{"compound": "GaScAl2O6", "space_group": "R3", "system": "-2.25% biaxial strain in the (0001) plane, other dimensions held", "method": "GLLB-SC", "calculated band gap [eV]": 8.40}
{"compound": "MnFeCo3Ni3", "space_group": "P-4m2", "system": "at 3 GPa", "method": "DFT-PBEsol", "cell length a [angstrom]": 3.494, "unit-cell edge length c [angstrom]": 6.843, "ρ [g/cm^3]": 9.215, "avg. NN distance rNN [angstrom]": 2.434, "shortest center-to-vertex distance in the Fe coordination polyhedron [angstrom]": 2.422, "longest Fe–neighbour distance in the first coordination sphere [angstrom]": 2.471}
{"compound": "Zr3CN2", "space_group": "P-3m1", "method": "SevenNet-0 (machine-learned potential)", "formation enthalpy [eV atom⁻¹]": -1.46}
{"compound": "M'-YTaO4", "space_group": "P2/c", "system": "-0.8% uniaxial strain along [100]", "method": "DFT-PBE", "conduction-band effective mass [m_0]": 1.89}
{"compound": "lithium bismuthate", "space_group": "R-3", "method": "DFT-r2SCAN", "remark": "doubtful: it includes the strain energy of another functional's geometry", "formation enthalpy [eV atom⁻¹]": -1.33}
{"compound": "TaFeSi", "space_group": "Pnma", "method": "DFT-PBE", "formation enthalpy [eV atom⁻¹]": -0.62}
{"compound": "Rh", "space_group": "Fm-3m", "expt.": "C44 = 184.1 GPa (single crystal, 300 K)", "method": "PW91", "elastic constant C44 [GPa]": 176.6}
{"compound": "H2NiO2", "space_group": "P-3m1", "system": "+1.5% biaxial strain in the (0001) plane", "expt.": "unstrained H2NiO2 (P-3m1): highest zone-centre phonon = 3634 cm⁻¹ (powder, FTIR spectroscopy)", "method": "vdW-DF-C09", "remark": "without LO-TO splitting", "ω_max(Γ) [cm-1]": 3454}
{"compound": "ordered In0.5Ga0.5Se", "space_group": "I4/mcm", "method": "PET-OMAD-S (machine-learned potential)", "formation enthalpy [eV atom⁻¹]": -0.47}
{"compound": "ordered Ba0.75Sr0.25MoO4", "space_group": "P1", "system": "+1.5% biaxial strain in the (010) plane", "method": "DFT-r2SCAN", "remark": "doubtful", "conduction-band effective mass [m_0]": 2.48}
{"compound": "zinc-blende ZnS", "expt.": "band gap = 3.7 eV (295 K, optical transmission)", "method": "DFT-PBE", "calculated smallest direct gap [eV]": 2.178}
{"compound": "PrPd2Sb2", "space_group": "I4/mmm", "method": "MACE-MPA-0 (machine-learned potential)", "lowest ω_opt(Γ) (< 0 if imaginary) [cm-1]": 26.44}
{"compound": "ordered AlP0.75As0.25", "space_group": "P-4m2", "system": "+1.5% biaxial strain in the (001) plane", "method": "PET-OMat-S+D3(BJ) (machine-learned potential)", "E_strained − E_unstrained [meV/atom]": 3.441, "average in-plane stress (σxx + σyy)/2 (tensile > 0) [GPa]": 1.745}
{"compound": "In2GaP3", "space_group": "P3m1", "method": "DFT-PBEsol", "atomic volume [Å3/atom]": 23.6}
{"compound": "KBiO2", "space_group": "R-3m", "method": "DFT (LDA)", "conduction-band effective mass [m_0]": 0.34}
{"compound": "titanium aluminide", "space_group": "Cmcm", "system": "on the lattice of HfAl", "method": "DFT-r2SCAN", "DOS near EF (about ±0.2 eV) [states/eV per atom]": 0.811, "mean Fermi velocity ⟨vF⟩ [10⁵ m/s]": 3.453}
{"compound": "Mn2NiNb2O8", "space_group": "C2/c", "method": "PBE+U", "maximum local spin moment [μB]": 4.570}
{"compound": "WC-type niobium nitride", "space_group": "P-6m2", "system": "+2.4% biaxial strain in the (10-10) plane", "method": "DFT-PBEsol", "DOS near EF (about ±0.2 eV) [states/eV per atom]": 0.091, "average in-plane stress (σxx + σyy)/2 (tensile > 0) [GPa]": 16.37}
{"compound": "B2 AlPd", "space_group": "Pm-3m", "system": "-1.6% uniaxial strain along [110]", "method": "MEAM (force field)", "atomic volume [Å3/atom]": 13.2}
{"compound": "tellurium", "space_group": "Cmmm", "expt.": "Te (P3221): volume = 33.77 Å³/atom (diffraction)", "method": "DFT (LDA)", "atomic volume [Å3/atom]": 31.4}
{"compound": "VPtSe2Te2", "space_group": "P2/m", "method": "PW91", "net spin moment [μB per atom]": 0.25}
{"compound": "ordered Sn0.5Ge0.5Se0.25Te0.75", "space_group": "Cm", "system": "-1.5% uniaxial strain along [001]", "method": "PET-OMat-S (machine-learned potential)", "atomic volume [Å3/atom]": 29.5}
{"compound": "tetragonal cesium superoxide", "system": "-2% biaxial strain in the (001) plane", "expt.": "unstrained CsO2 (I4/mmm): volume = 24.55 Å³/atom (diffraction)", "method": "SevenNet-l3i5 (machine-learned potential)", "atomic volume [Å3/atom]": 23.6}
{"compound": "wurtzite aluminum arsenide", "system": "+0.75% uniaxial strain along [1-100]", "expt.": "unstrained AlAs (zinc blende, F-43m): highest zone-centre phonon = 363 cm⁻¹ (Raman)", "method": "DFT (LDA)", "remark": "without LO-TO splitting", "ω_max(Γ) [cm-1]": 362}